Simulation summary

DFT (PBEsol) run on NbCoCu in Imma, -1.6% biaxial strain in the (001) plane finished: atomic volume = 13 Å^3/atom
PET-OMat-S+D3(BJ) (machine-learned potential) run on orthorhombic Na2MgSe2 in #72 finished: atomic volume = 24 Å^3/atom
r2SCAN meta-GGA run on monoclinic TiMo3N4 in #10 finished: atomic volume = 10 Å^3/atom
SevenNet-0 (machine-learned potential) run on Li3VO4 in Pmn21, -1.6% uniaxial strain along [010] finished: atomic volume = 11 Å^3/atom; vs experiment: unstrained Li3VO4 (Pmn21): volume 10.65 Å³/atom (diffraction)